Q: What does MACE-MPA-0 (machine-learned potential) give for Cu2PtSc2 (I4/mmm)?
A: The formation energy is -0.6 eV per atom.

Task: estimate the r2SCAN result for Fe3Ge (Pm-3m).
Answer: density of states within about 0.2 eV of the Fermi level 0.396 states/eV per atom, mean Fermi velocity 5.271 10⁵ m/s, spin polarisation near the Fermi level 9.14 % and largest spin moment on one atom 2.716 μB
As measured, it has an ordered moment of 2.2 μB (for Fe, by magnetisation measurements).

Task: estimate the PBEsol result for rock-salt SrO (Fm-3m).
Answer: volume 17 Å³ per atom
In the lab, it shows a volume of 14.99 Å³/atom (diffraction).

Q: What does HSE06 give for Rh4TiHf3Si4 (Cc) (remark: doubtful: it includes the strain energy of another functional's geometry)?
A: The formation energy is -1.2 eV per atom.

Q: What does PBEsol give for FeY8Sb3Te4 (R-3m)?
A: The volume is 28 Å³ per atom.

Task: estimate the HSE06 result for SnCuSb2 (I-42d) (remark: doubtful: it includes the strain energy of another functional's geometry).
Answer: formation energy 0.1 eV per atom

Q: What does vdW-DF-cx give for Mg2Sr3P4 (C2/m) (+2% biaxial strain in the (100) plane)?
A: The calculated band gap is 0.0 eV.

Q: What does revM11 give for MgAg2GeSe4 (Aem2) (remark: doubtful)?
A: The calculated band gap is 1.2 eV.

Task: estimate the PBEsol result for CuAgO (P21/m).
Answer: formation energy -0.2 eV per atom

Task: estimate the r2SCAN+D3(BJ) result for monoclinic VTe2 (-1% biaxial strain in the (010) plane).
Answer: density of states within about 0.2 eV of the Fermi level 0.484 states/eV per atom, energy relative to the unstrained cell 1.367 meV/atom and mean in-plane stress, positive in tension -0.935 GPa

Q: What does r2SCAN give for Ba2HfNbO6 (Fm-3m) (+1% biaxial strain in the (111) plane)?
A: The density of states within about 0.2 eV of the Fermi level is 0.243 states/eV per atom, the energy relative to the unstrained cell is 2.564 meV/atom and the mean in-plane stress, positive in tension is 3.131 GPa.

Task: estimate the MACE-MPA-0+D3(BJ) (machine-learned potential) result for FeKO3 (R-3).
Answer: volume 14 Å³ per atom

Q: What does PBEsol give for Ti3NiS6 (R-3) (-0.8% biaxial strain in the (0001) plane)?
A: The calculated band gap is 0.0 eV.
Measurements on unstrained Ni0.3333TiS2 (alloy) find a band gap of 0 eV (a metal, no gap).

Task: estimate the PBEsol result for ZnCoBa2Se6 (Fm-3m) (remark: doubtful).
Answer: density of states within about 0.2 eV of the Fermi level 1.107 states/eV per atom

Task: estimate the PBEsol result for InCd2SbO6 (R3) (+0.75% uniaxial strain along [0001]).
Answer: volume 13 Å³ per atom

Q: What does r2SCAN give for Fe2SrBaO6 (P4/mmm)?
A: The lattice constant a is 3.887 Å, the lattice constant c is 7.764 Å, the density is 6.124 g/cm³, the mean distance to the nearest neighbour is 2.091 Å, the shortest distance from Ba to its first shell of neighbours is 2.749 Å and the longest distance from Ba to its first shell of neighbours is 2.796 Å.

Task: estimate the r2SCAN result for SnMgO3 (Cmcm) (remark: doubtful).
Answer: hole mass (harmonic mean over directions) 2.138 m_e

Q: What does SevenNet-0 (machine-learned potential) give for Ti4Bi2NaTlO12 (Amm2)?
A: The volume is 14 Å³ per atom.

Task: estimate the r2SCAN result for CdCu2GeS2Te2 (Ama2).
Answer: density 5.453 g/cm³, mean distance to the nearest neighbour 2.420 Å, lattice constant a 8.031 Å, lattice constant b 8.315 Å and lattice constant c 11.52 Å

Task: estimate the rMS-RPBEl result for Ti4NbCo5 (P4/mmm) (at 12 GPa).
Answer: spin polarisation near the Fermi level 29.21 %

Q: What does r2SCAN+SOC give for anatase HfO2?
A: The mean electron effective mass is 0.62 electron masses.

Task: estimate the r2SCAN-L result for TiHfSr2Se6 (P4mm) (at 1 GPa).
Answer: calculated band gap 0.0 eV

Q: What does PBEsol give for Ge3Sn2SeTe4 (Imm2) (+3% biaxial strain in the (001) plane)?
A: The volume is 28 Å³ per atom.

Task: estimate the HSEsol result for ZnZr3P (Cmcm) (remark: doubtful: it relaxed to a cell whose proportions differ from the given one's by over 8%).
Answer: density of states within about 0.2 eV of the Fermi level 0.552 states/eV per atom

Task: estimate the LDA result for 4H-Ag (P63/mmc) (+1% uniaxial strain along [11-20]).
Answer: volume 16 Å³ per atom
In experiments on unstrained Ag (P63/mmc), the volume is 18.04 Å³/atom (diffraction).

Q: What does r2SCAN give for Ru4RhNi (P3m1) (at 7.5 GPa)?
A: The density of states within about 0.2 eV of the Fermi level is 0.950 states/eV per atom.

Task: estimate the HSE06 result for NbAgCu4 (F-43m).
Answer: formation energy 0.2 eV per atom

Q: What does PBEsol give for Ga2MgSSe3 (P1) (-1% uniaxial strain along [001])?
A: The energy relative to the unstrained cell is 0.421 meV/atom and the uniaxial stress, positive in tension is -0.508 GPa.

Task: estimate the r2SCAN+rVV10 result for Ge3Te4 (R-3m) (at 2 GPa).
Answer: lattice constant a 3.958 Å, lattice constant c 40.54 Å, density 6.596 g/cm³, mean distance to the nearest neighbour 2.801 Å, shortest distance from Ge to its first shell of neighbours 2.756 Å and longest distance from Ge to its first shell of neighbours 3.025 Å

Task: estimate the LDA result for HfLaSbO6 (P312) (+1% biaxial strain in the (11-20) plane).
Answer: volume 14 Å³ per atom

Q: What does rVV10 give for NbSeSH (R3m) (-4.5% uniaxial strain along [11-20]) (remark: doubtful)?
A: The mean electron effective mass is 0.71 electron masses.

Task: estimate the mTASK result for Sn2CaS3 (P-3m1).
Answer: median energy of the optical transitions 4.502 eV